Compound	Symmetry	System	Functional	Result	measured
Hg2ZnTe3	Imm2	-	LDA	shear modulus (VRH average) 17.97 GPa; E_VRH 48.10 GPa; Poisson's ratio (Voigt–Reuss–Hill average) 0.338; aggregate compressional wave velocity VP 3.115 km s⁻¹; polycrystalline shear wave velocity 1.540 km s⁻¹; elastic-constant Debye temperature TD 163.8 K	-
ordered Sn0.5Ge0.5O2	R-3m, rhombohedral	-	HSE06@PBE	theoretical direct gap Eg,dir 3.967 eV	-
LaBiFe2O6 (lanthanum bismuth iron oxide)	R3, rhombohedral	-	GGA-PBEsol	DOS within ~0.2 eV of EF 0.424 states/eV per atom; spin polarisation near the Fermi level -99.65 %; largest atomic spin magnetic moment 3.251 μ_B	-
In4PAsSb2	R3m	-	LDA	volume per atom 30 Å3/atom	-
NaIn5S8 (sodium indium sulfide)	F-43m, cubic	-	GGA-PBE	average electron effective mass 0.10 mₑ	-
Mg2CdSn5O8 (magnesium cadmium tin oxide)	Pm, monoclinic	P = 4 GPa	r2SCAN+D3(BJ)	a 7.959 angstrom; lattice parameter b 3.508 angstrom; unit-cell edge length c 9.216 angstrom; crystal density 5.886 g/cc; mean nearest-neighbour distance 2.074 angstrom; min. Cd–1NN distance 2.248 angstrom	-
BaPbSn2O6 (barium lead tin oxide)	Amm2, orthorhombic	-	MACE-MPA-0 (machine-learned potential)	softest optical mode frequency at q = 0 (negative if unstable) -41.48 cm^-1	-
Sr4AlSbO8	C2/m, monoclinic	-	GGA-PBE	average distance from the Sb site to its 6 nearest neighbors 1.986 angstrom	-
CdZnNbVO7	P1, triclinic	(001) in-plane biaxial strain of -3%	GGA-PBE	average electron effective mass 2.02 mₑ	-
EuZnSiSe4	Ama2, orthorhombic	(010) in-plane biaxial strain of -1%	LDA	theoretical band-gap energy 0.0 eV	-
Cr2OSBr2	Pmm2, orthorhombic	-	rev-vdW-DF2	volume per atom 20 Å3/atom	-
CrSb2 (chromium diantimonide)	Fdd2, orthorhombic	(010) in-plane biaxial strain of +3%	GGA-PBE	net magnetic moment μ 0.0 μ_B/atom	unstrained CrSb2 (I4/mcm): saturation moment per atom = 0.4 μB (saturation moment)
GaSbSe2Te	R3m, rhombohedral	-	PBE+D3(BJ)	volume per atom 25 Å3/atom	-
cubic perovskite caesium magnesium fluoride	-	ε_[111] = +1.5%, uniaxial	WC	average electron effective mass 0.43 mₑ	-
Li2Sr6SbAsO12	R-3, rhombohedral	(11-20) in-plane biaxial strain of -0.8%	GGA-PBEsol	volume per atom 13 Å3/atom	-
NaTiNBr	R3m, rhombohedral	(0001) in-plane biaxial strain of +3%	GGA-PBEsol	net magnetic moment μ 0.2 μ_B/atom	-